TaW6 [Fmmm], under biaxial strain of -1% in the (010) plane; GGA-PBE; cell length a: 3.164 Å; unit cell dimension b: 4.570 Å; cell parameter along the c axis: 31.32 Å; ρ: 18.84 g/cm³; mean nearest-neighbour distance: 2.727 Å; shortest Ta–neighbor distance in the first coordination shell: 2.779 Å
TiMo6Al [Pm-3], under uniaxial strain of -3% in the [111] direction; GGA-PBE; cell length a: 4.991 Å; ρ: 8.696 g/cm³; mean nearest-neighbour distance: 2.561 Å; shortest Al–neighbor distance in the first coordination shell: 2.762 Å; longest Al–neighbour distance in the first coordination sphere: 2.819 Å; average lateral strain: 1.094 %
LaTa3O9 [C2/m], under uniaxial strain of -1% in the [010] direction; GGA-PBEsol; cell length a: 16.72 Å; unit cell dimension b: 5.486 Å; cell parameter along the c axis: 9.704 Å; ρ: 7.536 g/cm³; mean nearest-neighbour distance: 1.998 Å; shortest O–neighbor distance in the first coordination shell: 1.891 Å
tapiolite FeTa2O6, spin polarisation off; r2SCAN meta-GGA; cell length a: 4.730 Å; cell parameter along the c axis: 8.861 Å; ρ: 8.607 g/cm³; mean nearest-neighbour distance: 1.980 Å [observed: FeTa2O6 (tapiolite, P42/mnm): a = 4.745, c = 9.21 Å (single crystal, natural mineral), density 7.9 g/cm³]
MgPbZr2S6 [Pmm2], -0.5% biaxial strain in the (100) plane; GGA-PBEsol; cell length a: 4.345 Å; unit cell dimension b: 9.913 Å; cell parameter along the c axis: 6.259 Å; ρ: 3.735 g/cm³; mean nearest-neighbour distance: 2.434 Å; shortest Zr–neighbor distance in the first coordination shell: 2.317 Å
Ga2AlAs3 [P-4m2], under biaxial strain of +3% in the (110) plane; GGA-PBEsol; cell length a: 4.028 Å; cell parameter along the c axis: 17.55 Å; ρ: 4.571 g/cm³; mean nearest-neighbour distance: 2.487 Å; shortest Al–neighbor distance in the first coordination shell: 2.485 Å; longest Al–neighbour distance in the first coordination sphere: 2.485 Å
NbP [I4_1md], under biaxial strain of +1.5% in the (110) plane; GGA-PBE; cell length a: 3.358 Å; cell parameter along the c axis: 11.61 Å; ρ: 6.291 g/cm³; mean nearest-neighbour distance: 2.540 Å; shortest P–neighbor distance in the first coordination shell: 2.540 Å; longest P–neighbour distance in the first coordination sphere: 2.587 Å [observed: unstrained NbP (NbP type, room-temperature phase, I41md): a = 3.325, c = 11.38 Å; unstrained NbP (β, I41md): density 6.48 g/cm³]
TiO2 [P6_422], under biaxial strain of -1% in the (0001) plane; GGA-PBEsol; cell length a: 5.651 Å; cell parameter along the c axis: 6.353 Å; ρ: 2.264 g/cm³; mean nearest-neighbour distance: 1.805 Å; shortest O–neighbor distance in the first coordination shell: 1.805 Å; longest O–neighbour distance in the first coordination sphere: 1.805 Å [observed: unstrained TiO2 (phase not stated): density 4.24 g/cm³ (given as specific gravity)]
Ag2CuAl2 [Immm], -1% biaxial strain in the (001) plane; GGA-PBE; cell length a: 2.951 Å; unit cell dimension b: 3.885 Å; cell parameter along the c axis: 13.70 Å; ρ: 7.049 g/cm³; mean nearest-neighbour distance: 2.683 Å; shortest Al–neighbor distance in the first coordination shell: 2.647 Å
Nb3CN2 [P-3m1]; GGA-PBEsol; cell length a: 3.113 Å; cell parameter along the c axis: 15.24 Å; ρ: 8.271 g/cm³; mean nearest-neighbour distance: 2.190 Å
Nb5C2N3 [R-3m]; GGA-PBE; cell length a: 3.148 Å; cell parameter along the c axis: 38.41 Å; ρ: 8.018 g/cm³; mean nearest-neighbour distance: 2.209 Å
ordered In0.6Ga0.4P [R3m], under uniaxial strain of +0.75% in the [11-20] direction; GGA-PBEsol; cell length a: 4.030 Å; cell parameter along the c axis: 49.51 Å; ρ: 4.546 g/cm³; mean nearest-neighbour distance: 2.439 Å; shortest P–neighbor distance in the first coordination shell: 2.351 Å; longest P–neighbour distance in the first coordination sphere: 2.546 Å
KMgBi [P4/nmm]; r2SCAN meta-GGA; cell length a: 4.900 Å; cell parameter along the c axis: 8.409 Å; ρ: 4.480 g/cm³; mean nearest-neighbour distance: 3.220 Å [observed: a = 4.881, c = 8.377 Å (295 K, powder X-ray diffraction)]
Cd3TeS2 [Cmc21], +3.6% uniaxial strain along [100]; r2SCAN meta-GGA; cell length a: 13.44 Å; unit cell dimension b: 7.322 Å; cell parameter along the c axis: 6.979 Å; ρ: 5.117 g/cm³; mean nearest-neighbour distance: 2.608 Å; shortest Te–neighbor distance in the first coordination shell: 2.832 Å
MnP-type PtGe [Pnma]; DFT-LDA; cell length a: 5.699 Å; unit cell dimension b: 3.670 Å; cell parameter along the c axis: 6.049 Å; ρ: 14.05 g/cm³; mean nearest-neighbour distance: 2.467 Å; shortest Pt–neighbor distance in the first coordination shell: 2.467 Å [observed: a = 5.719, b = 3.697, c = 6.084 Å (diffraction, on the paper's own axes)]
FeGe2 [Fmmm], -2% biaxial strain in the (110) plane; GGA-PBEsol; cell length a: 4.785 Å; unit cell dimension b: 8.325 Å; cell parameter along the c axis: 8.082 Å; ρ: 8.298 g/cm³; mean nearest-neighbour distance: 2.461 Å; shortest Fe–neighbor distance in the first coordination shell: 2.393 Å [observed: unstrained FeGe2 (tetragonal, I4/mcm): density 7.7 g/cm³]
PbOsAs2 [R3m], pressure: 4 GPa; GGA-PBEsol; cell length a: 3.964 Å; cell parameter along the c axis: 21.36 Å; ρ: 9.379 g/cm³; mean nearest-neighbour distance: 2.430 Å; average nearest-neighbor distance at the 4-coordinate Os site: 2.337 Å
VCo2NiSi2 [Pmn2_1], pressure: 4 GPa; GGA-PBE; cell length a: 3.620 Å; unit cell dimension b: 5.615 Å; cell parameter along the c axis: 6.808 Å; ρ: 6.807 g/cm³; mean nearest-neighbour distance: 2.312 Å; shortest V–neighbor distance in the first coordination shell: 2.498 Å
cubic K3Sb [Fm-3m], pressure: 0.5 GPa; GGA-PBEsol; cell length a: 8.282 Å; ρ: 2.795 g/cm³; mean nearest-neighbour distance: 3.586 Å; shortest Sb–neighbor distance in the first coordination shell: 3.586 Å; longest Sb–neighbour distance in the first coordination sphere: 3.586 Å; (V − V0)/V0: -3.130 % [observed: K3Sb (Fm-3m) at ambient pressure: a = 8.49 Å; K3Sb (cubic, Fm-3m) at ambient pressure: density 2.59 g/cm³ (X-ray density)]
ordered Ga0.75Al0.25N [P-43m], under uniaxial strain of +1% in the [111] direction; GGA-PBEsol; cell length a: 4.476 Å; ρ: 5.410 g/cm³; mean nearest-neighbour distance: 1.918 Å; shortest Ga–neighbor distance in the first coordination shell: 1.949 Å; longest Ga–neighbour distance in the first coordination sphere: 1.958 Å; average lateral strain: -0.169 %
ordered Sn0.25Ge0.75O2 [Immm], under uniaxial strain of -2.4% in the [010] direction; GGA-PBEsol; cell length a: 6.010 Å; unit cell dimension b: 6.192 Å; cell parameter along the c axis: 6.423 Å; ρ: 6.455 g/cm³; mean nearest-neighbour distance: 1.897 Å; shortest O–neighbor distance in the first coordination shell: 1.861 Å
MnFeCo2Ni4 [Pmm2]; GGA-PBE; cell length a: 3.553 Å; unit cell dimension b: 3.565 Å; cell parameter along the c axis: 7.103 Å; ρ: 8.555 g/cm³; mean nearest-neighbour distance: 2.490 Å; shortest Fe–neighbor distance in the first coordination shell: 2.469 Å
LiGaW2O8 [P2/c]; GGA-PBEsol; cell length a: 9.306 Å; unit cell dimension b: 5.657 Å; cell parameter along the c axis: 4.891 Å; ρ: 7.382 g/cm³; mean nearest-neighbour distance: 1.860 Å; angle between the a and c axes of the conventional cell: 90.41 deg
RuFeP6O18 [P-1]; PBE+U; cell length a: 5.155 Å; unit cell dimension b: 7.182 Å; cell parameter along the c axis: 10.57 Å
Cd4S3Se [P3m1]; r2SCAN meta-GGA; cell length a: 4.210 Å; cell parameter along the c axis: 13.71 Å; ρ: 4.931 g/cm³; mean nearest-neighbour distance: 2.562 Å
Bi2CoNiO6 [P4mm], +1% uniaxial strain along [001]; rev-vdW-DF2; cell length a: 3.704 Å; cell parameter along the c axis: 8.510 Å; ρ: 8.983 g/cm³; mean nearest-neighbour distance: 1.983 Å; shortest Co–neighbor distance in the first coordination shell: 1.831 Å; longest Co–neighbour distance in the first coordination sphere: 1.879 Å
RbNiCl3 [P63/mmc], -0.75% biaxial strain in the (0001) plane; GGA-PBE; cell length a: 7.058 Å; cell parameter along the c axis: 5.989 Å; ρ: 3.220 g/cm³; mean nearest-neighbour distance: 2.636 Å; shortest Ni–neighbor distance in the first coordination shell: 2.412 Å; longest Ni–neighbour distance in the first coordination sphere: 2.412 Å [observed: unstrained RbNiCl3 (P63/mmc): a = 6.95, c = 5.9 Å (298 K)]
AgCu3InBi [P-6m2]; r2SCAN meta-GGA; cell length a: 4.624 Å; cell parameter along the c axis: 5.867 Å; ρ: 9.512 g/cm³; mean nearest-neighbour distance: 2.611 Å
AgCu2Al [R-3m], pressure: 4.5 GPa; r2SCAN meta-GGA; cell length a: 4.205 Å; cell parameter along the c axis: 20.72 Å; ρ: 8.227 g/cm³; mean nearest-neighbour distance: 2.510 Å; average nearest-neighbor distance at the 14-coordinate Al site: 2.755 Å
GdRhSb2 [P4/nmm]; PBE+U; cell length a: 4.382 Å; cell parameter along the c axis: 9.801 Å
NbVCo6 [R3m]; GGA-PBE; cell length a: 5.075 Å; cell parameter along the c axis: 36.95 Å
Sb2Se2Te [R3m]; PBE+D3(BJ); cell length a: 4.107 Å; cell parameter along the c axis: 28.61 Å; ρ: 6.308 g/cm³; mean nearest-neighbour distance: 2.909 Å; shortest Sb–neighbor distance in the first coordination shell: 2.823 Å; longest Sb–neighbour distance in the first coordination sphere: 3.007 Å [observed: a = 4.112, c = 29.495 Å (diffraction)]